{"formula": "cubic InTa4Te4Se4", "sg": "#216", "case": "(0 0 1) surface, 5.6 Å film", "xc": "PBEsol", "average DOS within approximately ±0.2 eV of the Fermi level [states/eV per atom]": 0.686}
{"formula": "RuO2", "sg": "P42/mnm", "case": "neutral O vacancy, 24-atom cell, Ru-rich", "xc": "PET-MAD-S 1.6 (machine-learned potential)", "defect formation energy [eV]": 2.11}
{"formula": "InGaAlP3", "sg": "P3m1", "case": "neutral Ga-on-In antisite (site 2 of 2), 36-atom cell, from the pure elements", "xc": "PBE+D3", "remark": "doubtful: it includes the strain energy of another functional's geometry", "defect formation energy [eV]": -0.52}
{"formula": "Pt2SeTe3", "sg": "Cm", "case": "(010) surface, 6.0 Å film", "xc": "PBEsol", "electron work function [eV]": 5.02}
{"formula": "tetragonal GaAgS2", "case": "(1 1 0) surface, 6.1 Å film", "xc": "PBE", "calculated E_gap [eV]": 1.88, "experiment": "bulk GaAgS2 (I-42d): band gap = 2.67 eV (powder, UV-visible diffuse reflectance)"}
{"formula": "monoclinic Na2Sb2TeSe3", "sg": "#6", "xc": "PBE0@PBE", "calculated E_gap [eV]": 1.78}
{"formula": "orthorhombic SnCeSrBaO6", "sg": "#47", "xc": "PBEsol", "formation energy from the elements [eV/atom]": -2.71}
{"formula": "L12 Au3Pd", "sg": "#221", "xc": "PBEsol", "remark": "doubtful", "average DOS within approximately ±0.2 eV of the Fermi level [states/eV per atom]": 0.317, "mean carrier speed at the Fermi energy [10⁵ m/s]": 8.362}
{"formula": "TiSi", "case": "(010) slab, about 7 Å thick, with Cu for the outermost Si", "xc": "HSE03", "remark": "doubtful: this k-mesh is coarse for a metal", "electron work function [eV]": 3.95}
{"formula": "Na4HgP2", "sg": "R-3m", "case": "Sn substituting for P, 1 in 8", "xc": "r2SCAN", "lattice constant a [Å]": 5.012, "c [Å]": 25.97, "average distance from the dopant site to its nearest neighbor [Å]": 2.655, "volume change per atom [%]": 3.656}
{"formula": "HfNi2Si2", "sg": "I4/mmm", "case": "(100) surface, 5.6 Å film", "xc": "PW91", "remark": "doubtful: it includes the strain energy of another functional's geometry", "specific surface energy [J m-2]": 2.17}
{"formula": "tetragonal NiCoFe2", "sg": "#123", "case": "(1 1 0) surface, 5.1 Å film", "xc": "LDA", "average DOS within approximately ±0.2 eV of the Fermi level [states/eV per atom]": 1.414, "spin polarization P close to the Fermi level [%]": -21.61, "highest spin moment of any atom [μ_B]": 2.614}
{"formula": "ZrPt3Si4", "sg": "Pm", "case": "neutral Pt vacancy (site 1 of 3), 32-atom cell, from the pure elements", "xc": "PET-MAD-S 1.6 (machine-learned potential)", "defect formation energy [eV]": 1.63}
{"formula": "cubic GaNi3", "sg": "#221", "case": "(1 1 1) surface, 8.1 Å film", "xc": "PBEsol", "specific surface energy [J m-2]": 1.92}
{"formula": "trigonal BGaAlSb3", "sg": "#156", "xc": "SevenNet-0 (machine-learned potential)", "formation energy from the elements [eV/atom]": 0.16}
{"formula": "Ga3Al2AsSb4", "sg": "Imm2", "case": "(100) surface, 6.4 Å film", "xc": "r2SCAN", "calculated smallest valence-to-conduction band gap at the same k-point [eV]": 0.488}